DFT results

The (001) surface of SnGeO4 (P-421m) (12.2 Å film) was studied in PBEsol, where its CBM depth below vacuum equals 5.81 eV.
ordered VTa<sub>0.5</sub>Nb<sub>0.5</sub>O<sub>4</sub> (Immm) was studied in PBEsol (remark: doubtful: it includes the strain energy of another functional's geometry), where its formation energy per atom equals -2.66 eV/atom.
The (11-20) surface of Al2PAs (R3m) (11.8 Å film) was studied in PBEsol, where its calculated energy gap equals 1.00 eV.
Within LDA, the (001) surface of WMo2 (Fmmm) (13.3 Å film) is found to have a work function of 4.50 eV.
Ga<sub>4</sub>Al<sub>2</sub>P<sub>3</sub>As<sub>3</sub> (Cm) was studied in GFN1-xTB (tight binding), where its average volume per atom equals 22.5 Å^3/atom.
The (001) surface of PdAs2 (Pa-3) (6.0 Å film) was studied in LDA, where its surface formation energy equals 1.01 J/m^2.
A (101)-oriented surface of Co<sub>2</sub>BaAs<sub>2</sub> (I4/mmm) (3.7 Å thin film) was studied in PW91, where its total magnetic moment per atom equals 0.38 Bohr magnetons per atom.
Within PBE, the point defect Te<sub>i</sub> (q = 0) in SnCdTe<sub>3</sub> (R3m) (simulation box of 35 atoms) is found to have a max. displacement of host atoms of 3.184 angstrom.
Within PBEsol, GaMg<sub>2</sub>CuS<sub>4</sub> (I-42m) is found to have a formation energy per atom of -0.99 eV/atom.
Al substituting for Ga (site 1 of 2) in TaGa3 (I4/mmm) (1 in 27) was studied in PBEsol, where its density of states N(E) averaged over approximately E<sub>F</sub> ± 0.4 eV equals 0.234 states/eV per atom.
Within PBEsol, Ag<sub>3</sub>Au (P6<sub>3</sub>/mmc) is found to have an average volume per atom of 16.7 Å^3/atom.
A neutral Hf vacancy in a sheet of Hf2ZrS6 (36-atom cell) was studied in PBEsol (remark: doubtful: the moment doesn't fit the electron count, so bands are partly filled on this k-mesh), where its total spin moment per cell equals 3 μB and its highest spin magnetic moment among all atomic sites equals 0.240 μB.
Within vdW-DF2, a (11-20)-oriented surface of B<sub>2</sub>NP (R3m) (5.8 Å thin film) is found to have a CBM depth below vacuum of 4.31 eV.
A 2D slab of WO<sub>2</sub> was studied in MS2, where its IP equals 6.41 eV.
Au3Mg2 (P-3m1) was studied in r2SCAN, where its calculated energy gap equals 0.00 eV.
A (11-20)-oriented surface of 2H-InAs (8.6 Å thin film) was studied in HSEsol, where its calculated energy gap equals 1.65 eV. In experiments on InAs (wurtzite, P63mc), the band gap is 0.48 eV (nanostructure, 10 K, polarized photocurrent spectroscopy).
The point defect Co<sub>Ni</sub> (site 2 of 5) in Ni<sub>12</sub>Fe<sub>3</sub>Mn (P4/mmm) (with 4.17% cobalt) was studied in PBEsol, where its lattice parameter a equals 3.487 angstrom, its c equals 14.02 angstrom, its ⟨d<sub>NN</sub>⟩ (dopant site, 12-fold coordination) equals 2.486 angstrom and its atomic volume change ΔΩ/Ω<sub>0</sub> equals -0.136 %.
Within PBEsol, ZnTe (P6<sub>4</sub>22) is found to have an average volume per atom of 25.1 Å^3/atom. In experiments on ZnTe (F-43m), the volume is 28.08 Å³/atom (diffraction).
Within PBEsol, a (001)-oriented surface of rutile GeO<sub>2</sub> (4.4 Å thin film) is found to have a CBM depth below vacuum of 6.34 eV.
NbHf<sub>2</sub>Sc (Pmm2) was studied in PBE, where its lattice parameter a equals 3.118 angstrom, its lattice parameter b equals 4.989 angstrom and its c equals 5.544 angstrom.
A (100)-oriented surface of Cd<sub>3</sub>SeTe<sub>2</sub> (Imm2) (9.0 Å thin film) was studied in WC, where its IP equals 5.46 eV.
Within HSE06@PBE, a (110)-oriented surface of SiO<sub>2</sub> (C222<sub>1</sub>) (13.1 Å thin film) is found to have a CBM depth below vacuum of 4.18 eV. Experimentally, SiO2 (amorphous) has an electron affinity of 0.9 eV (300 K, approximate).
Within optB88-vdW, a 2D slab of SnTiS<sub>2</sub>Se<sub>2</sub> (C2/m) (2 ML) is found to have a work function of 6.08 eV.
The point defect N<sub>i</sub> (q = 0) in rutile RuO<sub>2</sub> (biaxially strained by +1% in the (001) plane, cell of 24 atoms) was studied in BLYP, where its density of states N(E) averaged over approximately E<sub>F</sub> ± 0.4 eV equals 0.569 states/eV per atom.